PET-MAD-S 1.6 (machine-learned potential) run on orthorhombic ordered Hf0.5Zr0.5H2 (Imma) (remark: doubtful: it relaxed to a cell whose proportions differ from the given one's by over 8%) finished: volume per atom = 9 Å³/atom
PET-OMat-S (machine-learned potential) run on erlichmanite (OsS2) finished: volume per atom = 15 Å³/atom; vs measured: volume 14.79 Å³/atom (diffraction)
GGA-PBE run on monoclinic ordered ZnS0.75Te0.25 (Cm), -2% biaxial strain in the (001) plane finished: E_strain = 5.971 meV atom⁻¹, mean in-plane stress σ∥ (positive = tensile) = -2.216 GPa
GGA-PBEsol run on AgAuS (Fddd), +1.2% biaxial strain in the (001) plane finished: distance from S to its farthest first-shell neighbor = 2.307 Å, strain component in the direction normal to (001) = -2.039 %
GGA-PBE run on GaAlO3 (Cm), -3% biaxial strain in the (001) plane finished: unit-cell edge length a = 11.86 Å, unit cell dimension b = 2.921 Å, lattice parameter c = 5.880 Å, volumetric mass density = 4.856 g/cm^3, mean nearest-neighbour distance = 1.830 Å, shortest O–neighbor distance in the first coordination shell = 1.774 Å
PBE+D3(BJ) run on trigonal ordered Hf0.5Zr0.5S2 (P-3m1), at 4 GPa finished: lowest q = 0 optical phonon frequency ν_opt (minus sign if imaginary) = 42.36 cm^-1
SevenNet-0 (machine-learned potential) run on InGa4P3Sb2 (Cm) finished: volume per atom = 25 Å³/atom
HSE06@PBE run on orthorhombic TlGaSeTe (Fmmm), +0.8% uniaxial strain along [100] finished: calculated minimum direct band gap = 0.654 eV